DFT results

Li4Na2HgPb (P4/mmm, tetragonal), +1.6% biaxial strain in the (001) plane
functional: PBEsol
average volume per atom: 21.1 Å^3/atom

CsGaO2 (Fd-3m), at 5 GPa
functional: HSE06@PBE
calculated smallest direct gap: 5.217 eV

ordered Lu2CTe0.5Se0.5 (R3m, rhombohedral)
functional: PET-OMAD-S (machine-learned potential)
formation energy: -0.48 eV per atom

SrNi5 (P6/mmm, hexagonal)
functional: LDA
remark: doubtful
formation energy: -0.02 eV per atom

GaY2BN4 (P3m1)
functional: PBEsol
direction-averaged hole mass mh (harmonic mean): 1.758 mₑ

CaPbTi2O6 (P4mm, tetragonal)
functional: PBEsol
lattice parameter along the a axis: 3.851 Å
lattice parameter c: 8.111 Å
volumetric mass density: 6.059 g cm⁻³
mean nearest-neighbour (NN) spacing: 1.994 Å

K2LiVS4 (Fddd, orthorhombic), +2% biaxial strain in the (001) plane, other dimensions held
functional: LDA
calculated VBM–CBM gap: 1.40 eV

GaB4P5 (Cm, monoclinic), +1.2% biaxial strain in the (001) plane
functional: PBEsol
longest center-to-vertex distance in the P coordination polyhedron: 2.035 Å
εzz (z normal to the (001) plane): -0.511 %

ordered AlP0.2As0.8 (R3m, rhombohedral)
functional: PBEsol
effective mass of electrons: 0.32 mₑ

HfTi2Nb2N5 (R3m, rhombohedral), -1% uniaxial strain along [11-20]
functional: PBEsol
electronic density of states near the Fermi level (within about 0.2 eV): 0.365 states/eV per atom
total energy per atom referenced to zero strain: 1.408 meV/atom
longitudinal stress in uniaxial tension (+) or compression (−): -4.174 GPa

Pt2Ga (P-62m)
functional: PET-OMat-S (machine-learned potential)
G_Hill: 34.51 GPa
Hill-averaged Young's modulus: 97.76 GPa
elastic constant C11: 239.9 GPa
elastic constant C12: 202.4 GPa
elastic constant C13: 160.3 GPa
elastic constant C33: 236.3 GPa

ordered Sn0.75Si0.25O2 (C2/m, monoclinic), -1% biaxial strain in the (001) plane
functional: rigid-ion Morse (force field)
average volume per atom: 10.9 Å^3/atom

PtVSi (P6_3/mmc, hexagonal)
functional: rSCAN
net magnetization: 0.78 Bohr magnetons per atom

WMo3S8 (Pmm2), +0.75% biaxial strain in the (010) plane
functional: GFN1-xTB (tight binding)
remark: doubtful: it relaxed to a cell whose proportions differ from the given one's by over 8%
effective mass of electrons: 0.81 mₑ

Cd3Se2Te (P-3m1, trigonal)
functional: PBEsol
formation energy: -0.39 eV per atom

ε-HfH2 (I4/mmm)
functional: r2SCAN
average volume per atom: 8.6 Å^3/atom
experiment: volume 8.77 Å³/atom (diffraction)

FeNiSi2O6 (R-3, rhombohedral), +1% biaxial strain in the (0001) plane
functional: PBE
lattice parameter along the a axis: 5.096 Å
lattice parameter c: 14.66 Å
volumetric mass density: 4.031 g cm⁻³
mean nearest-neighbour (NN) spacing: 1.709 Å
shortest Ni–X distance (X in the first shell): 2.132 Å
longest center-to-vertex distance in the Ni coordination polyhedron: 2.132 Å

GaLu3O6 (Cm, monoclinic)
functional: PBEsol
lowest zone-center optical phonon frequency (negative if imaginary): 57.15 1/cm

Y2CrMnO6 (P-6m2, hexagonal)
functional: MACE-MPA-0 (machine-learned potential)
average volume per atom: 13.0 Å^3/atom

cubic perovskite LaAlO3, +1.6% biaxial strain in the (001) plane
functional: PBE
effective mass of electrons: 0.55 mₑ

Ta2O5 (I4/mmm)
functional: LDA
relative energy E_rel (reference: Cmmm structure): 190.5 meV/atom

orthorhombic IrSi, +2.25% shear strain between [100] and [010]
functional: PBE
remark: without LO-TO splitting
top zone-centre optical mode: 419 1/cm

ordered W0.5Mo0.5O3, sheet
functional: revTPSS
remark: doubtful
ionization potential (IP): 8.14 eV

SiC (P6_3/mmc, hexagonal)
functional: PBEsol
average volume per atom: 8.3 Å^3/atom
experiment: SiC (R3m): volume 10.36 Å³/atom (diffraction)